Simulation summary

Q: What does PBEsol give for Cd4Se2STe in I-42m?
A: The average volume per atom is 29 Å³/atom.

Q: What does PBEsol give for IrCu2Al3 in P-3m1?
A: The formation energy from the elements is -0.5 eV per atom.

Q: What does SCAN give for AuPbBi in P3m1?
A: The electronic DOS in a window of about ±0.2 eV centered on the Fermi energy is 0.418 states/eV per atom and the average electron speed at the Fermi level is 8.889 10⁵ m/s.

Task: estimate the TASK result for C6H2B2Cl2O4 in P-1 (at 2 GPa).
Answer: computed Eg 4.0 eV

Task: estimate the vdW-DF2 result for Cs2LiVI6 in P-3m1 (+3% strain applied along the [0001] axis).
Answer: magnetic moment per atom 0.2 Bohr magnetons per atom

Task: estimate the MACE-MPA-0 (machine-learned potential) result for Mo3Cr5 in P4/mmm.
Answer: c44 76.89 GPa, ν_VRH 0.334, longitudinal wave velocity of the polycrystalline aggregate 7.019 km/s, vt (polycrystal) 3.501 km/s and elastic-constant Debye temperature TD 492.8 K

Q: What does LMBJ give for YLuGe2O7 in C2?
A: The effective mass of electrons is 0.57 m_e.

Q: What does PBEsol give for Pd4PtSe in C2/m?
A: The formation energy from the elements is -0.1 eV per atom.

Q: What does r²SCAN give for PdNi6Si4 in P3m1?
A: The mass per unit volume is 7.193 g/cm^3, the mean NN distance is 2.307 Å, the lattice constant a is 3.845 Å, the c is 10.29 Å and the first-shell ⟨d⟩ at the Si site is 2.453 Å.

Task: estimate the PBEsol result for Ta2MoO8 in Cmm2.
Answer: effective mass of electrons 0.64 m_e

Q: What does HISS give for K3MnCl5 in I4/mcm?
A: The elastic-constant Debye temperature TD is 198.5 K.

Q: What does PBEsol give for ordered NaNbSe1.5Te0.5 in P3m1?
A: The computed Eg is 0.5 eV.

Task: estimate the r²SCAN result for HfZr6N7 in R-3m (pressure: 3 GPa).
Answer: electronic DOS in a window of about ±0.4 eV centered on the Fermi energy 0.319 states/eV per atom

Q: What does rVV10 give for C12H7NO3 in P-1 (at 3 GPa)?
A: The average volume per atom is 9 Å³/atom.
In the lab, C12H7NO3 (P-1) at ambient pressure shows a volume of 10.20 Å³/atom (293 K, diffraction).

Task: estimate the vdW-DF-cx result for FeGaO4 in P21/c (remark: not the ground state).
Answer: electronic DOS in a window of about ±0.4 eV centered on the Fermi energy 0.382 states/eV per atom, spin polarization P close to the Fermi level -0.77 % and maximum site-projected spin moment 2.083 μ_B

Q: What does PBEsol give for Cr2BiTe6 in P-31m (FM)?
A: The computed Eg is 0.0 eV.

Task: estimate the MACE-MPA-0 (machine-learned potential) result for Nb2TaVGe2 in Immm.
Answer: shear modulus (VRH average) 63.88 GPa, isotropic Young's modulus in the Voigt–Reuss–Hill (VRH) scheme 170.9 GPa, ν_VRH 0.337, longitudinal wave velocity of the polycrystalline aggregate 5.229 km/s, vt (polycrystal) 2.590 km/s and elastic-constant Debye temperature TD 340.9 K

Task: estimate the HSE06 result for silica in P6322 (-1.6% strain applied along the [0001] axis) (remark: doubtful).
Answer: mh* (harmonic average over directions) 1.560 m_e

Q: What does LDA give for InZnVF6 in P312 (spins ferromagnetic)?
A: The magnetic moment per atom is 0.2 Bohr magnetons per atom.

Q: What does HSE06 give for Zn3STe2 in P1?
A: The average volume per atom is 23 Å³/atom.

Q: What does r²SCAN give for Ti5Se4 in I4/m (at 7.5 GPa)?
A: The electronic DOS in a window of about ±0.2 eV centered on the Fermi energy is 0.638 states/eV per atom.

Task: estimate the r²SCAN result for Ga3AlBP5 in R3m.
Answer: formation energy from the elements -0.4 eV per atom

Task: estimate the PBEsol result for Mg3NbIr4 in I4/mmm.
Answer: average volume per atom 15 Å³/atom

Q: What does PBEsol give for Sc6AlN7 in I4/mmm (pressure: 4.5 GPa)?
A: The average volume per atom is 11 Å³/atom.